Simulation summary

BaTi2O5 in #5
functional: DFT (r2SCAN)
dE_g/dP: -10.8 meV/GPa
calculated volumetric deformation potential of the energy gap: 1.39 eV
calculated direct band gap deformation potential ∂E_g,dir/∂ln V: 1.30 eV
bulk modulus: 129 GPa

RbFe(SO4)2 in P-3
functional: r2SCAN+U
dE_g/dP: 23.1 meV/GPa
calculated volumetric deformation potential of the energy gap: -0.60 eV
calculated direct band gap deformation potential ∂E_g,dir/∂ln V: -0.60 eV
logarithmic derivative of the magnetic moment with respect to volume: 0.00
bulk modulus: 26.1 GPa

Ag2Mo3Te3O16 in #5
functional: DFT (r2SCAN)
dE_g/dP: -114 meV/GPa
calculated volumetric deformation potential of the energy gap: 4.13 eV
calculated direct band gap deformation potential ∂E_g,dir/∂ln V: 3.99 eV
bulk modulus: 36.2 GPa

C24H28N2O6 in #2
functional: r2SCAN+rVV10
dE_g/dP: -19.4 meV/GPa
calculated volumetric deformation potential of the energy gap: 0.23 eV
calculated direct band gap deformation potential ∂E_g,dir/∂ln V: 0.56 eV
bulk modulus: 12.1 GPa

Bi2CuFeO6 in #146
functional: r2SCAN+U
dE_g/dP: 10.6 meV/GPa
calculated volumetric deformation potential of the energy gap: -1.25 eV
calculated direct band gap deformation potential ∂E_g,dir/∂ln V: -1.47 eV
logarithmic derivative of the magnetic moment with respect to volume: 0.18
bulk modulus: 117 GPa

RuMo2Se4 in #2
functional: DFT (r2SCAN)
dE_g/dP: -34.9 meV/GPa
calculated volumetric deformation potential of the energy gap: 1.65 eV
calculated direct band gap deformation potential ∂E_g,dir/∂ln V: 1.65 eV
bulk modulus: 47.3 GPa

AgCrSnSe2S2 in #44
functional: DFT (r2SCAN)
dE_g/dP: 13.4 meV/GPa
calculated volumetric deformation potential of the energy gap: -0.94 eV
calculated direct band gap deformation potential ∂E_g,dir/∂ln V: -0.94 eV
logarithmic derivative of the magnetic moment with respect to volume: 0.50
bulk modulus: 70.0 GPa

Sr4CaFe2O6S2 in #115
functional: DFT (r2SCAN)
dE_g/dP: -17.1 meV/GPa
calculated volumetric deformation potential of the energy gap: 1.46 eV
calculated direct band gap deformation potential ∂E_g,dir/∂ln V: 1.27 eV
logarithmic derivative of the magnetic moment with respect to volume: 0.17
bulk modulus: 85.7 GPa

SrSn(AsO4)2 in #147
functional: DFT (r2SCAN)
dE_g/dP: 35.6 meV/GPa
calculated volumetric deformation potential of the energy gap: -1.77 eV
calculated direct band gap deformation potential ∂E_g,dir/∂ln V: -1.59 eV
bulk modulus: 49.9 GPa

YBi(PO4)2 in #119
functional: DFT (r2SCAN)
dE_g/dP: 28.4 meV/GPa
calculated volumetric deformation potential of the energy gap: -3.76 eV
calculated direct band gap deformation potential ∂E_g,dir/∂ln V: -3.76 eV
bulk modulus: 133 GPa

C7H8O in P21
functional: r2SCAN+rVV10
dE_g/dP: -134 meV/GPa
calculated volumetric deformation potential of the energy gap: 1.42 eV
calculated direct band gap deformation potential ∂E_g,dir/∂ln V: 1.26 eV
bulk modulus: 10.5 GPa

ZnTe2O5 in #60
functional: DFT (r2SCAN)
dE_g/dP: -12.9 meV/GPa
calculated volumetric deformation potential of the energy gap: 0.91 eV
calculated direct band gap deformation potential ∂E_g,dir/∂ln V: 0.91 eV
bulk modulus: 70.8 GPa

BaCaNiF6 in #163
functional: r2SCAN+U
dE_g/dP: 10.7 meV/GPa
calculated volumetric deformation potential of the energy gap: -0.63 eV
calculated direct band gap deformation potential ∂E_g,dir/∂ln V: -0.68 eV
logarithmic derivative of the magnetic moment with respect to volume: -0.01
bulk modulus: 59.3 GPa

YAgMo2O8 in C2/m
functional: DFT (r2SCAN)
dE_g/dP: 5.1 meV/GPa
calculated volumetric deformation potential of the energy gap: -0.56 eV
calculated direct band gap deformation potential ∂E_g,dir/∂ln V: -0.56 eV
bulk modulus: 109 GPa

RbLiMoO4 in #9
functional: DFT (r2SCAN)
dE_g/dP: 36.1 meV/GPa
calculated volumetric deformation potential of the energy gap: -0.83 eV
calculated direct band gap deformation potential ∂E_g,dir/∂ln V: -0.61 eV
bulk modulus: 23.0 GPa

Ca3AlP3 in #64
functional: DFT (r2SCAN)
dE_g/dP: -24.4 meV/GPa
calculated volumetric deformation potential of the energy gap: 1.43 eV
calculated direct band gap deformation potential ∂E_g,dir/∂ln V: 1.43 eV
bulk modulus: 58.4 GPa

C12H8CdN8 in #15
functional: r2SCAN+rVV10
dE_g/dP: 52.1 meV/GPa
calculated volumetric deformation potential of the energy gap: -0.86 eV
calculated direct band gap deformation potential ∂E_g,dir/∂ln V: -0.97 eV
bulk modulus: 16.5 GPa

K5AuO2I2 in Pbam
functional: r2SCAN+rVV10
dE_g/dP: 145 meV/GPa
calculated volumetric deformation potential of the energy gap: -3.92 eV
calculated direct band gap deformation potential ∂E_g,dir/∂ln V: -4.21 eV
bulk modulus: 27.0 GPa

Cu2ZrSe2S in #12
functional: DFT (r2SCAN)
dE_g/dP: -43.0 meV/GPa
calculated volumetric deformation potential of the energy gap: 2.16 eV
calculated direct band gap deformation potential ∂E_g,dir/∂ln V: 0.69 eV
bulk modulus: 50.3 GPa

LaCu3Cr4O12 in Im-3
functional: r2SCAN+U
dE_g/dP: -3.2 meV/GPa
calculated volumetric deformation potential of the energy gap: 0.71 eV
logarithmic derivative of the magnetic moment with respect to volume: 0.45
bulk modulus: 223 GPa

TiTeSe4 in #10
functional: r2SCAN+rVV10
dE_g/dP: -85.4 meV/GPa
calculated volumetric deformation potential of the energy gap: 2.26 eV
calculated direct band gap deformation potential ∂E_g,dir/∂ln V: 2.83 eV
bulk modulus: 26.5 GPa

ZnVP2O7 in #2
functional: r2SCAN+U
dE_g/dP: -10.2 meV/GPa
calculated volumetric deformation potential of the energy gap: 0.75 eV
logarithmic derivative of the magnetic moment with respect to volume: 0.00
bulk modulus: 73.8 GPa

FeB2O4 in #2
functional: r2SCAN+U
dE_g/dP: -11.4 meV/GPa
calculated volumetric deformation potential of the energy gap: 1.91 eV
calculated direct band gap deformation potential ∂E_g,dir/∂ln V: 2.45 eV
logarithmic derivative of the magnetic moment with respect to volume: 0.05
bulk modulus: 167 GPa

Ca3Fe2TiO8 in #4
functional: r2SCAN+U
dE_g/dP: -1.4 meV/GPa
calculated volumetric deformation potential of the energy gap: 0.21 eV
calculated direct band gap deformation potential ∂E_g,dir/∂ln V: 0.21 eV
logarithmic derivative of the magnetic moment with respect to volume: 0.05
bulk modulus: 152 GPa

Ba3Sc4O9 in #148
functional: DFT (r2SCAN)
dE_g/dP: 22.0 meV/GPa
calculated volumetric deformation potential of the energy gap: -2.90 eV
calculated direct band gap deformation potential ∂E_g,dir/∂ln V: -2.17 eV
bulk modulus: 132 GPa

NbP2O7 in #4
functional: DFT (r2SCAN)
dE_g/dP: 17.5 meV/GPa
calculated volumetric deformation potential of the energy gap: -0.82 eV
calculated direct band gap deformation potential ∂E_g,dir/∂ln V: -0.82 eV
logarithmic derivative of the magnetic moment with respect to volume: 0.04
bulk modulus: 47.0 GPa

NaBa3TaO6 in R-3c
functional: DFT (r2SCAN)
dE_g/dP: 18.7 meV/GPa
calculated volumetric deformation potential of the energy gap: -1.74 eV
calculated direct band gap deformation potential ∂E_g,dir/∂ln V: -1.74 eV
bulk modulus: 92.8 GPa

C16H12CdN6S4 in P21/c
functional: r2SCAN+rVV10
dE_g/dP: 89.3 meV/GPa
calculated volumetric deformation potential of the energy gap: -1.33 eV
calculated direct band gap deformation potential ∂E_g,dir/∂ln V: -1.33 eV
bulk modulus: 14.9 GPa

C25H34O3 in #1
functional: r2SCAN+rVV10
dE_g/dP: -91.5 meV/GPa
calculated volumetric deformation potential of the energy gap: 0.97 eV
calculated direct band gap deformation potential ∂E_g,dir/∂ln V: 1.02 eV
bulk modulus: 10.6 GPa

C16H11OCl in #1
functional: r2SCAN+rVV10
dE_g/dP: -124 meV/GPa
calculated volumetric deformation potential of the energy gap: 1.44 eV
calculated direct band gap deformation potential ∂E_g,dir/∂ln V: 1.44 eV
bulk modulus: 11.7 GPa

Li2ZnMn3O8 in P213
functional: r2SCAN+U
dE_g/dP: 14.3 meV/GPa
calculated volumetric deformation potential of the energy gap: -2.04 eV
calculated direct band gap deformation potential ∂E_g,dir/∂ln V: -2.05 eV
logarithmic derivative of the magnetic moment with respect to volume: 0.33
bulk modulus: 142 GPa

InSe in #12
functional: r2SCAN+rVV10
dE_g/dP: 24.6 meV/GPa
calculated volumetric deformation potential of the energy gap: -0.54 eV
calculated direct band gap deformation potential ∂E_g,dir/∂ln V: 0.30 eV
bulk modulus: 21.8 GPa
measured: bulk modulus = 44 GPa (equation-of-state fit)